ordered In0.5Ga0.5S0.25Se0.75 [P3m1], -2% [11-20] uniaxial strain by PBE+D3(BJ) → volume per atom 25.8 A^3/atom
AgCu4Al5 [C2/m] by DFT (r2SCAN) → heat of formation -0.19 eV per atom
Ag3BO3 [R32], -2.4% uniaxial strain along [0001] by DFT (r2SCAN) → unit-cell parameter a 10.14 Å, lattice constant c 3.107 Å, density ρ 6.887 g cm⁻³, mean distance to the closest neighbouring atom 1.720 Å, d_min(B–first shell) 1.375 Å, longest B–X distance (X = first-shell neighbor) 1.375 Å [observed: unstrained Ag3BO3 (R32): a = 9.873, c = 3.381 Å (diffraction)]
NiAs-type niobium monosulfide, (0001) biaxial strain, ε = +3% by DFT (PBEsol) → lowest optical-branch frequency at the BZ center (negative for an imaginary mode) 153.9 cm⁻¹
cubic strontium titanate [Pm-3m], at 16 GPa by HSE03 → calculated electronic band gap 3.11 eV [observed: SrTiO3 (perovskite, Pm-3m) at ambient pressure: band gap 3.3 eV]
sphalerite (zinc sulfide), (001) biaxial strain, ε = -1.2% by DFT (PBE) → lowest optical-branch frequency at the BZ center (negative for an imaginary mode) 265.6 cm⁻¹, average high-frequency dielectric constant 5.919, long-wavelength index of refraction (isotropic average) 2.433, birefringence n∥ − n⊥ relative to the optic axis 0.021 [observed: unstrained ZnS (cubic, F-43m): refractive index 2.4 (at 632 nm, 298 K); unstrained ZnS (sphalerite, F-43m): electronic permittivity 5.2; unstrained ZnS (wurtzite, P63mc): size of the birefringence 0.004 (single crystal, at 1400 nm)]
Hf2PtNiSn2 [R3m] by DFT (PBE) (remark: doubtful: it includes the strain energy of another functional's geometry) → heat of formation -0.73 eV per atom
BiMnO2S [P4mm] by AM05 → calculated electronic band gap 0.00 eV
wurtzite aluminum phosphide, +2% biaxial strain in (0001), no Poisson relaxation by MACE-MPA-0 (machine-learned potential) → strain energy per atom 10.99 meV/atom, ⟨σ∥⟩ (tension positive) 4.068 GPa
L12 scandium trialuminide [Pm-3m] by optB86b-vdW → Poisson's ratio (Voigt–Reuss–Hill average) 0.187, speed of sound (longitudinal, polycrystalline) 7.707 km/s, transverse acoustic velocity vT in polycrystalline form 4.782 km/s, θD from the mean sound velocity 609.1 K [observed: Poisson's ratio 0.201]
Ti [Im-3m] by DFT (r2SCAN) → density of states N(E) averaged over approximately EF ± 0.2 eV 2.224 states/eV per atom, Fermi velocity averaged over the Fermi surface 3.025 10⁵ m/s
PdCu5Sn2 [Pm], uniaxial [100] strain of +1%, laterally clamped by DFT (PBEsol) → density of states N(E) averaged over approximately EF ± 0.2 eV 0.303 states/eV per atom, strain energy per atom 0.765 meV/atom, σ (uniaxial, tension positive) 1.772 GPa
Mg3Zn5O8 [Cm], -1% uniaxial strain along [100] by DFT (PBEsol) → unit-cell parameter a 21.19 Å, unit-cell parameter b 3.273 Å, lattice constant c 5.646 Å, density ρ 4.636 g cm⁻³, mean distance to the closest neighbouring atom 1.970 Å, d_min(O–first shell) 1.960 Å
ZrPb [Pm-3m], on the lattice of LiPb by PET-OMat-S (machine-learned potential) (remark: without LO-TO splitting) → highest-frequency Γ mode without LO–TO splitting 153 cm⁻¹
RuNiCu2 [Cm] by DFT (LDA) → density of states N(E) averaged over approximately EF ± 0.2 eV 1.283 states/eV per atom, Fermi velocity averaged over the Fermi surface 2.015 10⁵ m/s, maximum local spin moment 0.000 μ_B
AuCuFe2P2 [P-4m2], lattice parameters set to AuCuFe2As2 values by DFT (PBE) → density of states N(E) averaged over approximately EF ± 0.2 eV 0.975 states/eV per atom, DOS spin polarization near EF -53.10 %, maximum local spin moment 2.316 μ_B
ordered Sr0.5Ca0.5HfO3 [P4/mmm] by DFT (PBE) (remark: doubtful) → hole effective mass mh* harmonically averaged over directions 1.280 m₀
VSeTe, atomically thin sheet by DFT (PBEsol) (remark: doubtful) → E_vac − EF 5.33 eV
InGa5As3Sb3 [Cm] by SevenNet-0 (machine-learned potential) → G_VRH 18.20 GPa, modulus of elasticity (Hill average) 48.04 GPa, Poisson's ratio (Voigt–Reuss–Hill average) 0.320, estimated Vickers hardness (empirical correlation) 2.748 GPa, speed of sound (longitudinal, polycrystalline) 3.615 km/s, transverse acoustic velocity vT in polycrystalline form 1.860 km/s
ordered W0.25Mo0.75O3 [Pm] by rev-vdW-DF2 → CBM effective mass 0.87 m₀
SrTiSi2 [Pmc21] by PET-OMAD-S (machine-learned potential) → lowest optical-branch frequency at the BZ center (negative for an imaginary mode) 114.8 cm⁻¹
SnZnTeSe [R3m] by DFT (PBE) → volume per atom 28.9 A^3/atom
platinum, (111) biaxial strain, ε = +2.4% by BLYP → DOS(EF) 2.090 states/eV per atom, Fermi velocity averaged over the Fermi surface 3.673 10⁵ m/s, strain energy per atom 9.441 meV/atom, ⟨σ∥⟩ (tension positive) 3.789 GPa
MgZn2O3 [Cm] by PET-OMat-S (machine-learned potential) → volume per atom 12.3 A^3/atom
wurtzite silicon carbide by DFT (LDA) → hole effective mass mh* harmonically averaged over directions 0.753 m₀, G_VRH 189.6 GPa, modulus of elasticity (Hill average) 446.8 GPa, elastic stiffness constant C11 520.3 GPa, elastic stiffness constant C12 116.6 GPa [observed: SiC (4H, P63mc): hole mass 1 m_e (density-of-states); SiC (hexagonal, P63mc): Young's modulus 480 GPa (293 K); SiC (phase not stated): shear modulus 186 GPa]
GeC3O8 [C2], uniaxial [100] strain of +3%, laterally clamped by DFT (r2SCAN) → hole effective mass mh* harmonically averaged over directions 2.062 m₀, strain energy per atom 3.444 meV/atom, σ (uniaxial, tension positive) 4.830 GPa
beta-silicon nitride, +2.4% [0001] uniaxial strain by DFT (PBE) → unit-cell parameter a 7.628 Å, lattice constant c 2.996 Å, density ρ 3.087 g cm⁻³, mean distance to the closest neighbouring atom 1.744 Å, d_min(Si–first shell) 1.742 Å, longest Si–X distance (X = first-shell neighbor) 1.766 Å [observed: unstrained Si3N4 (β, P63/m): a = 7.608, c = 2.911 Å, density 3.1 g/cm³ (ceramic, hot-pressed)]
Sr2ZrTiO6 [Amm2], started as Cm by DFT (PBE) → relative energy E_rel (reference: Amm2 structure) 0.00 meV/atom
Hf2ZrS3Se3, atomically thin sheet by hybrid DFT (HSE06) → IP 6.35 eV
KNaNiF4 [I4mm], +1% [110] uniaxial strain by DFT (PBEsol) → volume per atom 13.9 A^3/atom
aluminum fluoride [Pm-3m], (001) biaxial strain, ε = -1% by PET-MAD-S 1.6 (machine-learned potential) → volume per atom 11.4 A^3/atom [observed: unstrained AlF3 (R-3c): volume 10.92 Å³/atom (diffraction)]
Co3Fe [C2/m], (001) biaxial strain, ε = -2.4% by DFT (PBEsol) → unit-cell parameter a 7.975 Å, unit-cell parameter b 2.408 Å, lattice constant c 4.348 Å, density ρ 9.356 g cm⁻³, mean distance to the closest neighbouring atom 2.404 Å, d_min(Co–first shell) 2.403 Å